DFT results

NaH2N [P4_2/ncm] by HSEsol -> calculated band gap Eg 3.87 eV
wurtzite CdTe [P63mc], +1% biaxial strain in the (0001) plane by PBE0@PBE -> calculated band gap Eg 2.17 eV; vs experiment: CdTe (P63mc): band gap 1.47 eV (film, UV-Vis absorption)
CoNiSn8 [C222] by PBEsol -> enthalpy of formation -0.13 eV/atom
KScO2 [R-3m], +0.8% biaxial strain in the (0001) plane by PBE (remark: without LO-TO splitting) -> maximum zone-center phonon frequency (no LO-TO splitting) 499 cm-1
Si2GeO6 [C2], -0.75% strain applied along the [100] axis by GLLB-SC -> me* 0.59 m₀
YRu2P2 [I4/mmm] by PBEsol -> D_calc 7.688 g/cc, avg. NN distance rNN 2.478 Å, a-axis lattice constant 4.008 Å, lattice constant c 9.494 Å, average Ru-site bond length (4 nearest neighbors) 2.330 Å
CdZnSeTe [Pmm2], -1% biaxial strain in the (001) plane by LDA -> a-axis lattice constant 4.155 Å, length of lattice vector b 4.204 Å, lattice constant c 6.080 Å, D_calc 6.010 g/cc, avg. NN distance rNN 2.518 Å, shortest center-to-vertex distance in the Se coordination polyhedron 2.452 Å
Ba4MgZnAs4 [I222], (001) biaxial strain, ε = -0.75% by PET-OMat-S (machine-learned potential) -> volume 31.8 A^3/atom
MoSiC2 [P-4m2] by RPBE -> DOS near EF (about ±0.2 eV) 0.703 states/eV per atom, average band velocity magnitude at EF 3.757 10⁵ m/s
WRuO4 [P-421m], +3% biaxial strain in the (001) plane by PBE -> calculated band gap Eg 0.00 eV
SiPBr [Ima2], +3% [001] uniaxial strain, lateral dimensions fixed by LDA (remark: doubtful: it relaxed to a cell whose proportions differ from the given one's by over 8%) -> elastic strain energy 1.750 meV atom⁻¹, uniaxial normal stress (compression negative) 0.705 GPa
Si7Ge [P-43m], (001) biaxial strain, ε = -1.2% by GFN1-xTB (tight binding) -> volume 22.0 A^3/atom
HfZr3O8 [P-42m] by SevenNet-0+D3(BJ) (machine-learned potential) -> volume 11.4 A^3/atom
Sc2TaVO8 [I-4], (001) biaxial strain, ε = +3% by PET-MAD-S 1.6 (machine-learned potential) -> volume 11.1 A^3/atom
TaSi5C6 [P3m1] by PBE -> a-axis lattice constant 3.139 Å, lattice constant c 15.73 Å, D_calc 4.867 g/cc, avg. NN distance rNN 1.920 Å, shortest center-to-vertex distance in the Si coordination polyhedron 1.898 Å, maximum distance from Si to its first-shell neighbors 1.932 Å
Hf2SnSiO8 [I-4m2], (001) biaxial strain, ε = +1.5% by LDA -> elastic strain energy 6.179 meV atom⁻¹, half-trace of the in-plane stress tensor (compression negative) 5.516 GPa